| Crystal | Symmetry | System | expt. | Functional | Remark | Highest-frequency Γ mode without LO–TO splitting [1/cm] |
|---|---|---|---|---|---|---|
| Mg2EuAs2 | P-3m1 | - | - | CHGNet 0.3.0 (machine-learned potential) | without LO-TO splitting | 224 |
| ThOHF | R-3m | - | - | SevenNet-0+D3(BJ) (machine-learned potential) | without LO-TO splitting | 1621 |
| VS2 | R3m | - | VS2 (P-3m1): highest zone-centre phonon = 390 cm⁻¹ (powder, 5 K, far-infrared absorption in a CsI pellet) | rVV10 | without LO-TO splitting | 391 |
| HgZn3SeTe3 | R3m | external pressure of 1 GPa | - | PET-MAD-S 1.6 (machine-learned potential) | without LO-TO splitting | 217 |
| Sn2S3Se | Ima2 | -3% biaxial strain in the (001) plane | - | r²SCAN | without LO-TO splitting | 325 |
| Sr4SSe3 | Cmmm | - | - | r²SCAN | without LO-TO splitting | 197 |
| beta-As2Te3 | R-3m | -3% strain applied along the [0001] axis | unstrained As2Te3 (R-3m): highest zone-centre phonon = 198.3 cm⁻¹ (powder, 295 K, Raman scattering) | rVV10 | without LO-TO splitting | 177 |
| PdFeOTe | P4/nmm | -1.5% strain applied along the [110] axis | - | MACE-MPA-0 (machine-learned potential) | doubtful: this method may have relaxed the cell to another structure than the given one; without LO-TO splitting | 489 |
| SrRhGe3 | I4mm | at 5 GPa | - | r²SCAN | without LO-TO splitting | 258 |
| Pb4CdSTe4 | R-3m | external pressure of 6 GPa | - | CHGNet 0.3.0 (machine-learned potential) | without LO-TO splitting | 167 |
| Cs2SrCl4 | I4/mmm | - | - | PBEsol+D3 | without LO-TO splitting | 281 |
| CaCdCu4 | F-43m | - | - | PET-MAD-S 1.6 (machine-learned potential) | without LO-TO splitting | 243 |